Computed values

Task: estimate the r2SCAN meta-GGA result for NiAu7 in Fm-3m.
Answer: cell volume per atom 16.7 Å^3/atom

Q: What does DFT-LDA give for Cu$_{2}$Mg$_{2}$La in I4/mmm, No. 139?
A: The cell volume per atom is 19.7 Å^3/atom.

Q: What does revTPSS give for HfY$_{2}$P$_{3}$ in I4/mmm, No. 139?
A: The cell volume per atom is 20.6 Å^3/atom.

Q: What does rVV10 give for TaBTe in R$\bar{3}$m, No. 166?
A: The cell volume per atom is 17.4 Å^3/atom.

Task: estimate the DFT (PBEsol) result for CrV$_{7}$ in I4/mmm, No. 139 (under biaxial strain of +1.5% in the (001) plane).
Answer: cell volume per atom 12.9 Å^3/atom

Q: What does HSE06 hybrid DFT give for AgNi$_{2}$Fe in R$\bar{3}$m, No. 166?
A: The cell volume per atom is 13.5 Å^3/atom.

Q: What does MS-PBEl give for ordered CaCuAs$_{0.5}$Sb$_{0.5}$ in P$\bar{6}$m2, No. 187 (under biaxial strain of +2.4% in the (10$\bar{1}$0) plane)?
A: The cell volume per atom is 22.9 Å^3/atom.

Task: estimate the PET-OMat-S (machine-learned potential) result for ordered Sr$_{0.5}$Ca$_{0.5}$Co$_{2}$Ge$_{2}$ in Cmmm, No. 65.
Answer: cell volume per atom 17.1 Å^3/atom

Task: estimate the HISS result for Lu2TiNbGe2 in P-4m2.
Answer: cell volume per atom 20.0 Å^3/atom

Task: estimate the MACE-MPA-0 (machine-learned potential) result for Ni$_{3}$Co in R$\bar{3}$m, No. 166 (under biaxial strain of +0.8% in the (0001) plane).
Answer: cell volume per atom 11.1 Å^3/atom

Task: estimate the r2SCANh result for barium monotelluride (BaTe) in Pm$\bar{3}$m, No. 221 (at 1.5 GPa).
Answer: cell volume per atom 36.6 Å^3/atom
In the lab, BaTe (Fm-3m) at ambient pressure shows a volume of 42.62 Å³/atom (diffraction).

Q: What does DFT (PBEsol) give for ordered Mg$_{0.5}$Zn$_{0.5}$Se in P3m1, No. 156?
A: The cell volume per atom is 24.3 Å^3/atom.

Q: What does DFT (PBEsol) give for CsSbCl6 in R-3 (-2.4% biaxial strain in the (0001) plane)?
A: The cell volume per atom is 29.0 Å^3/atom.

Q: What does DFT-LDA give for ordered Cd$_{0.2}$Zn$_{0.8}$Se$_{0.2}$Te$_{0.8}$ in Imm2, No. 44?
A: The cell volume per atom is 27.3 Å^3/atom.

Task: estimate the r2SCAN+SOC result for thallium(I) hexafluoroarsenate (TlAsF$_{6}$) in R$\bar{3}$, No. 148.
Answer: cell volume per atom 15.1 Å^3/atom

Q: What does r2SCAN meta-GGA give for YOH in R-3m?
A: The cell volume per atom is 12.6 Å^3/atom.

Task: estimate the PET-OMAD-S+D3(BJ) (machine-learned potential) result for TiRhAs in F-43m.
Answer: cell volume per atom 16.0 Å^3/atom
Experiment gives TiRhAs (Pnma) a volume of 14.88 Å³/atom (diffraction).

Task: estimate the PBEsol+U result for NiSr$_{2}$BaSi$_{2}$O$_{8}$ in P$\bar{3}$m1, No. 164.
Answer: cell volume per atom 12.8 Å^3/atom

Q: What does r2SCAN meta-GGA give for Cu$_{2}$LuLaO$_{2}$Se$_{2}$ in P4mm, No. 99 (under biaxial strain of +2% in the (100) plane)?
A: The cell volume per atom is 17.4 Å^3/atom.

Q: What does HSE06 hybrid DFT give for Sc$_{2}$CO in R$\bar{3}$m, No. 166?
A: The cell volume per atom is 13.5 Å^3/atom.

Task: estimate the r2SCAN+SOC result for TaYAs in I4/mmm, No. 139 (under biaxial strain of +2.25% in the (001) plane).
Answer: cell volume per atom 21.0 Å^3/atom

Task: estimate the HSE06 hybrid DFT result for HfMgAl2 in P4/mmm.
Answer: cell volume per atom 18.0 Å^3/atom

Q: What does PET-MAD-S 1.6 (machine-learned potential) give for ordered Ta$_{0.5}$Nb$_{0.5}$Pd$_{2}$ in C2/m, No. 12?
A: The cell volume per atom is 15.5 Å^3/atom.

Q: What does PET-OMAD-S (machine-learned potential) give for LuSbO$_{4}$ in P2/c, No. 13?
A: The cell volume per atom is 12.7 Å^3/atom.